formula; symmetry; system; method; remark; result; experimental value
MgZn2O3; P3m1; P3m1 order with 33% unlike pairs; HSE06@PBE; -; calculated E_gap 2.98 eV; MgZn2O3 (alloy, P63mc): band gap 3.99 eV (film, optical transmission)
HfN; F-43m; -; PBE; doubtful; total energy with respect to the NaCl-type structure 277.4 meV atom⁻¹; -
MnFePdNi; Pmm2; -; WC; -; net spin moment 1.80 μB/atom; -
Hf2TiS3Se3; -; sheet; SCAN; -; ionization energy 5.92 eV; -
ordered K0.5Li0.5NbO3; R3; -; PBE; -; formation energy per atom -2.54 eV per atom; -
PbMgSe2; P-6m2; on the lattice of PbCdSe2; LDA; doubtful; N(E) within ~0.2 eV of EF 0.323 states/eV per atom; -
Ti3Co3GeSi2; P-6; +2.4% uniaxial strain along [1-100]; PET-OMat-S (machine-learned potential); -; volume 13.3 Å3/atom; -
Ni3TeO6; R3; spins ferromagnetic; PBEsol; doubtful: the gap is so narrow that the bands may be crossed or inverted; calculated E_gap 0.12 eV; Ni3TeO6 (R3): optical gap 2.6 eV (roughly, the onset of strong interband transitions, at 4.2 and 300 K, from optical transmittance, on a single crystal)
Zn4Te3S; Cm; P1 order with 46% unlike pairs; PW91; -; volume 27.6 Å3/atom; -
antimony(III) sulfide; R-3m; +1.5% biaxial strain in the (0001) plane; PBE+D3(BJ); -; "E_strain 3.459 meV atom⁻¹; average of the two in-plane principal stresses (tension taken as positive) 1.564 GPa"; -
Rb2NaInF6; Fm-3m; -; PBEsol; -; electron band mass 0.55 m_0; -
IrCo2; P-3m1; -0.8% biaxial strain in the (0001) plane; PBEsol; -; "N(E) within ~0.2 eV of EF 0.940 states/eV per atom; spin polarization near the Fermi level -19.08 %; maximum atom-resolved spin moment 1.641 μ_B; E_strain 2.992 meV atom⁻¹; average of the two in-plane principal stresses (tension taken as positive) -4.979 GPa"; -
Bi2RuFeO6; R3; +2% biaxial strain in the (0001) plane, other dimensions held; PBEsol; -; "average nearest-neighbor distance ⟨dNN⟩ 2.089 Å; shortest Fe–X distance (X in the first shell) 1.995 Å; longest Fe bond length in the first coordination shell 2.164 Å"; -
ordered GaTe0.25Se0.375S0.375; P3m1; -; PBE+D3(BJ); -; wavenumber of the lowest-lying optical phonon at the Brillouin zone centre (negative if imaginary) 14.29 cm^-1; -
NbTiO4; P4/mmm; +1.6% uniaxial strain along [001], other dimensions held; MACE-MPA-0 (machine-learned potential); -; "E_strain 4.063 meV atom⁻¹; stress along the uniaxial loading direction (positive for tension) 7.936 GPa"; -
SnZnO2; Pm; -; PBE+D3(BJ); -; volume 15.0 Å3/atom; -